Task: estimate the WC result for ZrNb3FeN5 (space group Imm2).
Answer: net magnetization 0.25 μB/atom

Q: What does LDA give for Fe2AlB2 (space group Cmmm)?
A: The net magnetization is 0.38 μB/atom.
Experiment gives it a net moment of 0.48 μB/atom (at 2 K, by magnetometry, on a single crystal).

Q: What does PBEsol+SOC give for LaCuSb2O7Cl (space group P4/mmm) (at 3 GPa)?
A: The net magnetization is 0.09 μB/atom.

Task: estimate the r²SCAN result for Rb2LiCrI6 (space group P-3m1).
Answer: net magnetization 0.30 μB/atom